Simulation summary

Sn_Sb in antiperovskite Ca3NSb (1 in 7) was studied in PBE, where its a-axis length equals 4.877 Å, its average of the 12 shortest interatomic distances from the doping site equals 3.433 Å and its ΔV/V (per-atom volumes) equals 0.223 %. The (110) surface of ScAg2 in I4/mmm (7.6 Å film) was studied in PBE, where its mean nearest-neighbour (NN) spacing equals 2.886 Å, its height difference between the highest and lowest nuclei in the film equals 5.001 Å and its minimum interatomic distance equals 2.877 Å. Within PBE+D3(BJ), the (11-20) surface of Cu2AlGaO4 in P-3m1 (5.9 Å film) is found to have a computed min. direct gap of 1.077 eV. In3As2Sb in P3m1 was studied in PET-OMAD-S (machine-learned potential), where its enthalpy of formation equals -0.14 eV atom⁻¹. Within rigid-ion Morse (force field), a (010) slab of ordered Sn0.5Si0.5O2 in Cmmm (15.9 Å film) is found to have a surface energy of 1.97 J/m2. A (111) slab of fcc Pd (4.5 Å film) was studied in LDA (VWN) (remark: doubtful), where its D(E) averaged from about 0.2 eV below to about 0.2 eV above E_F equals 2.284 states/eV per atom. Cu3Al4 in C2/m was studied in EAM (force field) (remark: doubtful: it relaxed to a cell whose proportions differ from the given one's by over 8%), where its lowest q = 0 optical phonon frequency ν_opt (minus sign if imaginary) equals 122.6 cm⁻¹. When GaAs (F-43m) is measured, the volume is 22.59 Å³/atom (diffraction). Within PBE, cubic GaAs is found to have a volume of 24.0 Å³/atom. Experiment gives ZnO (P63mc) an ionisation energy of 7.7 eV (hole-blocking layer, quoted as HOMO level). A (110) slab of B3 ZnO (9.7 Å film) was studied in LDA, where its ionization potential equals 6.28 eV. Cu_Zn (site 1 of 2) in Zn2CdMgO4 in Pm (25% Cu) was studied in BLYP, where its net spin magnetisation per cell equals 1 Bohr magnetons and its maximum local spin moment equals 0.562 Bohr magnetons. Within LDA, GaIn3SbP3 in R3m is found to have a K_0 of 66 GPa. Within PBEsol, Ti3CN2 in Immm is found to have an a-axis length of 2.992 Å, a cell parameter along the b axis of 4.227 Å, a cell length c of 8.996 Å, a density of 5.360 g/cc, a mean nearest-neighbour (NN) spacing of 2.110 Å and a minimum interatomic distance of 2.107 Å. Within PBE, a (001) slab of orthorhombic NiSi in Pnma (8.3 Å film) is found to have a D(E) averaged from about 0.2 eV below to about 0.2 eV above E_F of 0.438 states/eV per atom. Within r2SCAN, Ga_Sn in SnSi3CGe3 in Pmm2 (1 in 4) is found to have a D(E) averaged from about 0.4 eV below to about 0.4 eV above E_F of 0.135 states/eV per atom. A (11-20) slab of Zn2BeSSe2 in P3m1 (3.8 Å film) was studied in HSE06, where its computed min. direct gap equals 4.181 eV. Within PBE, a (11-20) slab of ordered Ta0.5Nb0.5N in P-6m2 (4.4 Å film) is found to have a mean nearest-neighbour (NN) spacing of 2.105 Å, a height difference between the highest and lowest nuclei in the film of 2.787 Å and a minimum interatomic distance of 2.045 Å. Within WC, the (100) surface of SnSi2 in I41/amd (6.1 Å film, hydrogen-capped) is found to have a computed bandgap of 0.82 eV. Neutral V_Lu in NbLuO4 in P2/c (24-atom cell, from the pure elements) was studied in r2SCAN, where its ΔE_f equals 15.18 eV. B substituting for C (site 1 of 4) in Hf2ZrC3 in P2/m (8.33% B) was studied in PBE, where its D(E) averaged from about 0.4 eV below to about 0.4 eV above E_F equals 0.179 states/eV per atom. When Mo2C (phase not stated) is measured, the work function is 4.74 eV. Within LDA, a (001) slab of orthorhombic Mo2C (7.8 Å film) is found to have a work function Φ of 4.00 eV. Ca3MgF8 in Pm-3m was studied in LDA (remark: doubtful: it includes the strain energy of another functional's geometry), where its formation energy referenced to the Fm-3m phases of CaF2 and MgF2 equals 28.57 meV atom⁻¹. Neutral V_Ti in TiZrBa2O6 in Fm-3m (40-atom cell, from the pure elements) was studied in PBEsol, where its ΔE_f equals 15.64 eV. A two-dimensional crystal of WZnO4 in C2/c (2 layers) was studied in optB86b-vdW, where its computed bandgap equals 3.38 eV. Within PBE, a neutral As-on-W antisite in TaWAs4 in Cm (36-atom cell) is found to have a D(E) averaged from about 0.4 eV below to about 0.4 eV above E_F of 0.326 states/eV per atom.